WC gives lithium stannate (Li₂SnO₃) [Cmmm] a volume of 10.8 Å³ per atom. MACE-MPA-0 (machine-learned potential) gives ZrNiSi [P4/nmm] a formation energy of -0.92 eV per atom. PBEsol gives CoPtSi2 [Pmn21] a bulk modulus of 203 GPa. r2SCAN predicts that BeCd2S2Se [Imm2] has a volume of 22.4 Å³ per atom. r2SCAN gives HfTaTi2N4 [I4/mmm] a volume of 10.4 Å³ per atom. MACE-MPA-0 (machine-learned potential) predicts that YZr2N3 [P-3m1] has a lowest optical phonon at the zone centre (negative if imaginary) of 113.3 cm⁻¹. HSE06+D3(BJ) predicts that Al2B [P-3m1] has a lowest optical phonon at the zone centre (negative if imaginary) of 304.2 cm⁻¹. TM predicts that BeMgZn2Te4 [P-42m] has a formation energy of -0.43 eV per atom. HSE06 gives Ag₂HgGeS₄ [I4̄] a formation energy of -0.32 eV per atom. r2SCAN predicts that Ba₃PdAs₄ [Immm] has a density of states within about 0.2 eV of the Fermi level of 0.231 states/eV per atom. PBEsol gives ordered Hg₀.₂₅Zn₀.₇₅Se₀.₅Te₀.₅ [P3m1] (+3% uniaxial deformation along [112̄0]) an energy relative to the unstrained cell of 3.663 meV/atom and a uniaxial stress, positive in tension of 1.500 GPa. HSE06 predicts that ordered SrLuCuSe₀.₅S₂.₅ [Cm] has a highest zone-centre vibration of the computed cell of 297.8 cm⁻¹ and an energy of mixing from SrLuCuSe3 and SrLuCuS3 in the Cmcm structure of -1.621 meV/atom. r²SCAN+SOC predicts that ordered W₀.₅Mo₀.₅Si₁.₇₅Ge₀.₂₅ [I4mm] (at 1.5 gigapascals) has a volume of 13.5 Å³ per atom. r2SCAN predicts that BaMgCu₂P₂ [P3̄m1] (-1% biaxial strain parallel to (112̄0)) has a lowest optical phonon at the zone centre (negative if imaginary) of 78.10 cm⁻¹. r²SCAN+D3(BJ)-ATM predicts that Cu2ZnI4 [I-42m] has a hole mass (harmonic mean over directions) of 0.665 m_e. optB86b-vdW+SOC predicts that Sc₂MnNiAu₈ [I4/mmm] has a density of states within about 0.4 eV of the Fermi level of 0.545 states/eV per atom, a largest spin moment on one atom of 3.822 μB and a largest orbital moment on one atom, in size of 0.010 μB. Measurements on unstrained ZrS2 (C6 (CdI2 type), P-3m1) find a density of 3.87 g/cm³ (298 K). r²SCAN+D3(BJ) gives ZrS2 [R-3m] (-0.5% biaxial strain in the (0001) plane) a lattice constant a of 3.656 Å, a lattice constant c of 53.09 Å, a density of 3.779 g/cm³, a mean distance to the nearest neighbour of 2.559 Å, a shortest distance from S to its first shell of neighbours of 2.559 Å and a longest distance from S to its first shell of neighbours of 2.559 Å. PET-OMat-S (machine-learned potential) gives Hf2TaInC [P4/mmm] a shear modulus (Hill average) of 62.00 GPa, a Young's modulus (Hill average) of 163.7 GPa, an elastic constant C11 of 243.1 GPa, an elastic constant C12 of 92.61 GPa, an elastic constant C13 of 92.98 GPa and an elastic constant C33 of 339.6 GPa. r²SCAN+rVV10 predicts that ReO3-type titanium trifluoride has a density of states within about 0.2 eV of the Fermi level of 0.561 states/eV per atom, a mean Fermi velocity of 2.547 10⁵ m/s, a spin polarisation near the Fermi level of 100 % and a largest spin moment on one atom of 0.791 μB. r2SCAN predicts that 2H-indium arsenide (-4.5% (0001) biaxial strain, out-of-plane dimension fixed) has a mean distance to the nearest neighbour of 2.561 Å, a shortest distance from In to its first shell of neighbours of 2.561 Å and a longest distance from In to its first shell of neighbours of 2.588 Å. r2SCAN gives NaAl₂S₃I [Cm] (-2.25% (001) biaxial strain, out-of-plane dimension fixed) a mean distance to the nearest neighbour of 2.344 Å, a shortest distance from Na to its first shell of neighbours of 2.694 Å and a longest distance from Na to its first shell of neighbours of 2.755 Å. r²SCAN-L gives ordered In₀.₅Al₀.₅As₀.₅Sb₀.₅ [Pmm2] a volume of 28.7 Å³ per atom. HSE06 gives VCo3Zn2 [P4/mmm] a bulk modulus of 195 GPa. PBEsol gives Pd₃Sn [Pmmn] a density of 11.60 g/cm³, a mean distance to the nearest neighbour of 2.773 Å, a lattice constant a of 4.591 Å, a lattice constant b of 5.711 Å, a lattice constant c of 4.782 Å and a mean distance from the Pd site to its 12 nearest neighbours of 2.811 Å. PBEsol predicts that GeHfO3 [P21/m] has a formation energy of -2.56 eV per atom. rVV10 gives ordered MoS₀.₂₅Se₁.₇₅ [P3m1] a volume of 20.9 Å³ per atom. GFN1-xTB (tight binding) gives ordered InAs₀.₈Sb₀.₂ [R3m] a volume of 29.4 Å³ per atom. PBEsol gives antifluorite dicalcium stannide a Poisson's ratio (Hill average) of 0.232, a longitudinal speed of sound in a polycrystal of 4.419 km/s, a transverse speed of sound in a polycrystal of 2.610 km/s and an elastic Debye temperature of 263.7 K. PET-OMat-S (machine-learned potential) predicts that TaAgAl [P4/nmm] (remark: without LO-TO splitting) has a highest zone-center phonon frequency of 252 cm⁻¹. Experiment gives ZnTe (P63mc) a volume of 27.59 Å³/atom (diffraction). LDA gives wurtzite zinc telluride [P6₃mc] a volume of 26.6 Å³ per atom. revTPSS gives CsNa₂P [R3m] (remark: doubtful: it includes the strain energy of another functional's geometry) a formation energy of -0.30 eV per atom. PBEsol gives RhCo₄ [R3̄m] (remark: without LO-TO splitting) a highest zone-center phonon frequency of 282 cm⁻¹.